Simulation summary

r2SCAN run on corundum-type V2O3 (space group R-3c) finished: unit cell dimension a = 4.981 Å, cell parameter along the c axis = 14.04 Å, crystal density = 4.949 g/cc, average nearest-neighbor distance ⟨dNN⟩ = 1.974 Å; vs measured: a = 4.954, c = 14.008 Å (karelianite), density = 5.0216 g/cm³ (corundum, 298 K, X-ray diffraction)
r2SCAN run on YSc2Pd3 (space group P4/mmm), (001) plane strained biaxially by +1.6% finished: unit cell dimension a = 3.397 Å, cell parameter along the c axis = 10.10 Å, crystal density = 7.098 g/cc, average nearest-neighbor distance ⟨dNN⟩ = 2.888 Å, shortest bond length from Pd to its first coordination sphere = 2.840 Å, longest Pd–neighbour distance in the first coordination sphere = 3.397 Å
r2SCAN run on Ta2MoOs (space group Fm-3m), (111) plane strained biaxially by +1.5% finished: unit cell dimension a = 6.421 Å, crystal density = 16.27 g/cc, average nearest-neighbor distance ⟨dNN⟩ = 2.728 Å, shortest bond length from Os to its first coordination sphere = 2.732 Å, longest Os–neighbour distance in the first coordination sphere = 2.797 Å, strain perpendicular to the (111) plane = -1.267 %
r2SCAN run on SnSi7C3Ge5 (space group R3m) finished: unit cell dimension a = 3.677 Å, cell parameter along the c axis = 72.75 Å, crystal density = 4.178 g/cc, average nearest-neighbor distance ⟨dNN⟩ = 2.138 Å
PBEsol run on IrNi5 (space group C2/m) finished: unit cell dimension a = 7.927 Å, lattice parameter b = 3.535 Å, cell parameter along the c axis = 5.006 Å, crystal density = 12.15 g/cc, average nearest-neighbor distance ⟨dNN⟩ = 2.479 Å, cell angle beta (conventional cell) = 108.8 deg
r2SCAN run on Ba2Cu2BiAs (space group P-6m2), 0% unlike-species pairs, P-6m2 ordering finished: unit cell dimension a = 4.540 Å, cell parameter along the c axis = 9.440 Å, crystal density = 6.758 g/cc, average nearest-neighbor distance ⟨dNN⟩ = 2.896 Å
r2SCAN run on rosiaite-type NiSb2O6, under 6 GPa pressure finished: unit cell dimension a = 5.133 Å, cell parameter along the c axis = 4.317 Å, crystal density = 6.712 g/cc, average nearest-neighbor distance ⟨dNN⟩ = 1.993 Å, shortest bond length from Ni to its first coordination sphere = 2.096 Å, longest Ni–neighbour distance in the first coordination sphere = 2.096 Å; vs measured: NiSb2O6 (P-31m) at ambient pressure: a = 5.076, c = 4.533 Å (powder XRD)
HSE06 run on Sr2SnO4 (space group P42/ncm), uniaxial strain ∥ [001]: -1% finished: unit cell dimension a = 5.804 Å, cell parameter along the c axis = 12.34 Å, crystal density = 5.717 g/cc, average nearest-neighbor distance ⟨dNN⟩ = 2.149 Å, shortest bond length from Sn to its first coordination sphere = 2.040 Å, longest Sn–neighbour distance in the first coordination sphere = 2.080 Å
PBEsol run on CuCoCl3I (space group P1) finished: unit cell dimension a = 5.578 Å, lattice parameter b = 5.795 Å, cell parameter along the c axis = 6.245 Å, crystal density = 3.642 g/cc, average nearest-neighbor distance ⟨dNN⟩ = 2.242 Å
r2SCAN run on Ba2PbSn2O7 (space group I4/mmm), under 10 GPa pressure finished: unit cell dimension a = 4.039 Å, cell parameter along the c axis = 20.99 Å, crystal density = 8.062 g/cc, average nearest-neighbor distance ⟨dNN⟩ = 2.175 Å
PBEsol run on Ca2LaBiO6 (space group R-3) finished: unit cell dimension a = 5.988 Å, cell parameter along the c axis = 14.76 Å, crystal density = 5.694 g/cc, average nearest-neighbor distance ⟨dNN⟩ = 2.188 Å
r2SCAN run on HfZr2Pd4As4 (space group Pm), uniaxial strain ∥ [001]: +1.5% finished: unit cell dimension a = 6.607 Å, lattice parameter b = 3.890 Å, cell parameter along the c axis = 7.808 Å, crystal density = 8.989 g/cc, average nearest-neighbor distance ⟨dNN⟩ = 2.577 Å, shortest bond length from Hf to its first coordination sphere = 2.744 Å
PBEsol run on MnCu4S5 (space group I-4), +1% biaxial strain in the (001) plane finished: unit cell dimension a = 8.198 Å, cell parameter along the c axis = 5.066 Å, crystal density = 4.579 g/cc, average nearest-neighbor distance ⟨dNN⟩ = 2.175 Å, shortest bond length from S to its first coordination sphere = 2.128 Å, longest S–neighbour distance in the first coordination sphere = 2.269 Å
HSE06 run on K2NaTa3O9 (space group P-3m1) finished: unit cell dimension a = 5.619 Å, cell parameter along the c axis = 6.878 Å, crystal density = 6.958 g/cc, average nearest-neighbor distance ⟨dNN⟩ = 2.149 Å, shortest bond length from Ta to its first coordination sphere = 1.983 Å, longest Ta–neighbour distance in the first coordination sphere = 1.989 Å
r2SCAN run on PbTe (space group P63/mmc) finished: unit cell dimension a = 4.542 Å, cell parameter along the c axis = 7.930 Å, crystal density = 7.847 g/cc, average nearest-neighbor distance ⟨dNN⟩ = 3.288 Å; vs measured: PbTe (Fm-3m): density = 8.16 g/cm³ (300 K)
PBEsol run on BaSrZr2O6 (space group Amm2), (100) plane strained biaxially by +1% finished: unit cell dimension a = 8.264 Å, lattice parameter b = 5.936 Å, cell parameter along the c axis = 5.953 Å, crystal density = 5.724 g/cc, average nearest-neighbor distance ⟨dNN⟩ = 2.201 Å, shortest bond length from Ba to its first coordination sphere = 2.869 Å
r2SCAN run on SnPb2Si13 (space group P-42m) finished: unit cell dimension a = 5.664 Å, cell parameter along the c axis = 11.42 Å, crystal density = 4.070 g/cc, average nearest-neighbor distance ⟨dNN⟩ = 2.421 Å, shortest bond length from Pb to its first coordination sphere = 2.586 Å, longest Pb–neighbour distance in the first coordination sphere = 2.602 Å
PBEsol run on TlInSn2Bi2 (space group Pm) finished: unit cell dimension a = 5.885 Å, lattice parameter b = 3.395 Å, cell parameter along the c axis = 8.507 Å, crystal density = 9.522 g/cc, average nearest-neighbor distance ⟨dNN⟩ = 3.363 Å
r2SCAN run on Mn4FePtNi4 (space group P4mm) finished: unit cell dimension a = 2.881 Å, cell parameter along the c axis = 15.25 Å, crystal density = 9.251 g/cc, average nearest-neighbor distance ⟨dNN⟩ = 2.522 Å
r2SCAN run on Pb4CdS3Se2 (space group I4mm) finished: unit cell dimension a = 4.236 Å, cell parameter along the c axis = 29.73 Å, crystal density = 7.442 g/cc, average nearest-neighbor distance ⟨dNN⟩ = 2.828 Å
HSE06+D3 run on CI4 (space group C2/c), at 8 GPa finished: unit cell dimension a = 11.18 Å, lattice parameter b = 5.199 Å, cell parameter along the c axis = 10.25 Å, crystal density = 6.477 g/cc, average nearest-neighbor distance ⟨dNN⟩ = 2.127 Å, average I-site bond length (first coordination sphere) = 2.128 Å; vs measured: CI4 (phase not stated) at ambient pressure: density = 4.34 g/cm³
HSE06 run on BeCuGaSe3 (space group Cc) finished: unit cell dimension a = 6.682 Å, lattice parameter b = 11.58 Å, cell parameter along the c axis = 6.679 Å, crystal density = 5.168 g/cc, average nearest-neighbor distance ⟨dNN⟩ = 2.283 Å, cell angle beta (conventional cell) = 109.4 deg
r²SCAN+D3(BJ) run on stibnite Sb2S3 (space group Pnma) finished: unit cell dimension a = 11.44 Å, lattice parameter b = 3.835 Å, cell parameter along the c axis = 11.15 Å, crystal density = 4.612 g/cc, average nearest-neighbor distance ⟨dNN⟩ = 2.507 Å, shortest bond length from S to its first coordination sphere = 2.468 Å; vs measured: a = 11.311, b = 3.836, c = 11.229 Å (diffraction, on the paper's own axes), density = 4.64 g/cm³ (orthorhombic)
r2SCAN run on Cd2Hg3S2Te3 (space group Imm2) finished: unit cell dimension a = 4.154 Å, lattice parameter b = 5.823 Å, cell parameter along the c axis = 21.15 Å, crystal density = 8.269 g/cc, average nearest-neighbor distance ⟨dNN⟩ = 2.825 Å, shortest bond length from Hg to its first coordination sphere = 2.790 Å
HSE06+D3 run on Ga2TeSe4 (space group C2/m) finished: unit cell dimension a = 12.80 Å, lattice parameter b = 3.867 Å, cell parameter along the c axis = 9.601 Å, crystal density = 5.061 g/cc, average nearest-neighbor distance ⟨dNN⟩ = 2.446 Å, cell angle beta (conventional cell) = 126.4 deg
HSE06 run on Ga2S3 (space group I41md), uniaxial strain ∥ [001]: +1% finished: unit cell dimension a = 6.789 Å, cell parameter along the c axis = 10.81 Å, crystal density = 3.140 g/cc, average nearest-neighbor distance ⟨dNN⟩ = 2.249 Å, shortest bond length from S to its first coordination sphere = 2.219 Å, longest S–neighbour distance in the first coordination sphere = 2.346 Å; vs measured: unstrained Ga2S3 (β): density = 3.63 g/cm³ (300 K)
HSE06 run on beta-MoSi2 (space group P6222), uniaxial strain ∥ [0001]: +1.5% finished: unit cell dimension a = 4.555 Å, cell parameter along the c axis = 6.646 Å, crystal density = 6.347 g/cc, average nearest-neighbor distance ⟨dNN⟩ = 2.571 Å, shortest bond length from Mo to its first coordination sphere = 2.582 Å, longest Mo–neighbour distance in the first coordination sphere = 2.651 Å; vs measured: unstrained MoSi2 (CrSi2 type, hexagonal, P6222): a = 4.596, c = 6.55 Å (300 K); unstrained MoSi2 (β, CrSi2 type, P6222): density = 6.32 g/cm³
r2SCAN run on KCdCO3F (space group P-6m2), under 3 GPa pressure finished: unit cell dimension a = 4.988 Å, cell parameter along the c axis = 4.378 Å, crystal density = 4.058 g/cc, average nearest-neighbor distance ⟨dNN⟩ = 1.747 Å, shortest bond length from F to its first coordination sphere = 2.189 Å, longest F–neighbour distance in the first coordination sphere = 2.189 Å; vs measured: KCdCO3F (P-6m2) at ambient pressure: a = 5.132, c = 4.432 Å (293 K, diffraction)
r2SCAN run on TiTa5Ge3 (space group R3), -0.8% biaxial strain in the (0001) plane finished: unit cell dimension a = 5.686 Å, cell parameter along the c axis = 17.17 Å, crystal density = 12.13 g/cc, average nearest-neighbor distance ⟨dNN⟩ = 2.615 Å, shortest bond length from Ti to its first coordination sphere = 2.599 Å, longest Ti–neighbour distance in the first coordination sphere = 2.837 Å
r²SCAN+D3(BJ) run on In4PbGe3Te4 (space group Pm) finished: unit cell dimension a = 7.439 Å, lattice parameter b = 4.283 Å, cell parameter along the c axis = 12.61 Å, crystal density = 5.882 g/cc, average nearest-neighbor distance ⟨dNN⟩ = 2.685 Å, cell angle beta (conventional cell) = 101.4 deg
HSE06 run on Mg6SnO8 (space group Fm-3m) finished: unit cell dimension a = 8.529 Å, crystal density = 4.203 g/cc, average nearest-neighbor distance ⟨dNN⟩ = 2.087 Å, shortest bond length from Mg to its first coordination sphere = 2.132 Å, longest Mg–neighbour distance in the first coordination sphere = 2.134 Å
r2SCAN run on NbMoN2 (space group R-3m), under 12 GPa pressure finished: unit cell dimension a = 3.103 Å, cell parameter along the c axis = 14.52 Å, crystal density = 8.919 g/cc, average nearest-neighbor distance ⟨dNN⟩ = 2.161 Å, shortest bond length from Mo to its first coordination sphere = 2.164 Å, longest Mo–neighbour distance in the first coordination sphere = 2.164 Å